Crystal  Space group  Functional  Remark  Result  experimental value
trirutile Cr₂TeO₆  -  r²SCAN+U  -  share of the positive part of the expansion at 300 K that modes with a negative Grüneisen parameter cancel, by r2SCAN+U 0.00 %; mean linear thermal expansion at 300 K in the full quasi-harmonic approximation by r2SCAN+U 4.3 10⁻⁶/K  linear thermal expansion coefficient = 4.79 10⁻⁶/K (powder, 295 to 973 K, high-temperature X-ray diffraction in vacuum)
SrAg2  Imma  r2SCAN  -  volume 26 Å³/atom  volume = 25.57 Å³/atom (diffraction)
Ag₃Pm₅  P4/mmm, tetragonal  r2SCAN  -  formation energy -0.2 eV/atom  -
Pd5Se2  C2/c  r2SCAN  -  plasma energy in r2SCAN 2.71 eV; resistivity at 300 K of a square wire 8 nm wide in r2SCAN 121.7 μΩ cm; phonon-limited resistivity at 77 K by Ziman's formula in r2SCAN 22.31 μΩ cm; Drude lifetime of the electrons at 300 K in r2SCAN 6.2 fs; rise of the phonon-limited resistivity with temperature at 300 K in r2SCAN 0.345 % per K; ratio of the highest to the lowest resistivity by direction 1.31  -
calcium wolframate (CaWO₄)  I4₁/a, tetragonal  r2SCAN  -  density 6.13 g/cm³; energy above competing phases -135 meV/atom; cohesive energy 6.44 eV/atom  density = 6.115 g/cm³ (scheelite, single crystal, calculated from unit cell)
epsilon-silver vanadium oxide  -  HSE06  -  calculated band gap 2.2 eV  Ag2V4O11 (C2/m): band gap = 2.0 eV (nanostructure, diffuse reflectance)
ZnLi₃  Fm3̄m, cubic  r²SCAN+rVV10  -  bulk modulus 25 GPa  -
Pt₃Mg₂O₈  R3̄m, rhombohedral  r2SCAN  -  lattice thermal conductivity in its best direction at 300 K by the Boltzmann equation in r2SCAN 26.53 W/(m K)  -
2H-carborundum  P6₃mc, hexagonal  r²SCAN, without spin-orbit coupling, over all directions  -  mean electron effective mass 0.36 m_e  SiC (alpha, wurtzite, P63mc): electron mass = 0.6 m_e (300 K)
Fe₄O₅  Cmcm, orthorhombic  r²SCAN+U  without LO-TO splitting  highest zone-center phonon frequency 605 cm-1  -
GdFeO3-type lanthanum titanium trioxide  -  r²SCAN+rVV10  -  largest atomic moment 0.54 μB; magnetisation 0.00 T; size of the spin polarisation at Fermi level 0.00 %; lead of parallel spins over the best other order -14 meV per magnetic atom  ordered moment = 0.46 μB (orthorhombically distorted perovskite, for Ti, neutron scattering); LaTiO3 (phase not stated): saturation moment per atom = 0.0014 μB (4.2 K, weak ferromagnet)
Pb3Zn3V2TeO14  P321  r²SCAN+rVV10  -  volume 14 Å³/atom  volume = 14.47 Å³/atom (293 K, diffraction)